Simulation summary

- Mn3CsAs5O19 in Cm: PBE+U largest on-site spin moment 3.210 μ_B
- O1-CoO2 in P-3m1: LDA+U largest on-site spin moment 1.076 μ_B
- magnesium molybdenum nitride (Mg4MoN4) in P-43m: r2SCAN (remark: doubtful) largest on-site spin moment 1.545 μ_B
- Ba2LaMn4O8 in Cmmm: r2SCAN largest on-site spin moment 4.260 μ_B
- 2H-BaMnO3 in P63/mmc: PBEsol largest on-site spin moment 2.670 μ_B; vs expt.: ordered moment 1.31 μB (for Mn, 1.7 K, neutron powder diffraction)
- manganese nickel fluoride (MnNiF4) in Cmmm, on the lattice of FeNiF4: PBEsol largest on-site spin moment 4.079 μ_B
- barium manganese arsenide (BaMn9As5) in P63/mmc: PBE largest on-site spin moment 2.310 μ_B
- strontium nickel carbide (SrNi2C2) in Fddd: PBE largest on-site spin moment 0.000 μ_B
- MnNaP2O7 in P-1: r2SCAN largest on-site spin moment 3.800 μ_B
- sodium niobium vanadium oxide (NaNbV2O8) in Pmmn: PBE+U largest on-site spin moment 0.000 μ_B
- rhombohedral vanadium sesquioxide: PBEsol largest on-site spin moment 0.797 μ_B; vs expt.: ordered moment 1.2 μB (for V)
- cubic double perovskite WMnSr2O6 in Fm-3m: PBEsol largest on-site spin moment 3.610 μ_B; vs expt.: WMnSr2O6 (P21/c): ordered moment 4.54 μB (for Mn, 2.4 K, neutron powder diffraction)
- V2Sr3O5F2 in I4/mmm: r2SCAN largest on-site spin moment 1.700 μ_B
- SnGeRhVTe6, ultrathin sheet: HSE06 largest on-site spin moment 2.000 μ_B
- manganese cobalt tin oxide (MnCoSn2O6) in R3: PBEsol (remark: not the ground state) largest on-site spin moment 3.977 μ_B
- yavapaiite-type MoBaP2O8: HSEsol largest on-site spin moment 1.696 μ_B; vs expt.: ordered moment 1.42 μB (monoclinic yavapaiite-type, for Mo, 1.5 K, neutron powder diffraction)
- CdMn6CrO12 in R-3: r2SCAN largest on-site spin moment 3.860 μ_B
- NdGeSi in Imma, -3% biaxial strain in the (001) plane: r2SCAN largest on-site spin moment 2.898 μ_B
- BiMnO3 in R3: optB86b-vdW (remark: not the ground state) largest on-site spin moment 4.146 μ_B; vs expt.: BiMnO3 (monoclinic perovskite, C2): ordered moment 3.2 μB (for Mn, 20 K, neutron powder diffraction)
- manganese cobalt tungsten oxide (MnCoW2O8) in P2, -2.25% uniaxial strain along [001], other dimensions held: PBEsol largest on-site spin moment 4.044 μ_B, strain energy per atom 5.301 meV per atom, tension-positive uniaxial stress -6.696 GPa
- Bi2FeAlO6 in R3, +2% biaxial strain in the (0001) plane: vdW-DF-cx (remark: not the ground state) largest on-site spin moment 3.944 μ_B
- titanium vanadium oxide (Ti3VO8) in P-4m2, +1.6% uniaxial strain along [001]: PBE largest on-site spin moment 0.968 μ_B, strain energy per atom 0.852 meV per atom, tension-positive uniaxial stress 1.559 GPa
- Pt2EuCP in Cmcm: PBE+U largest on-site spin moment 6.660 μ_B
- Gd2NiB10 in Pbam: PBE+U largest on-site spin moment 6.860 μ_B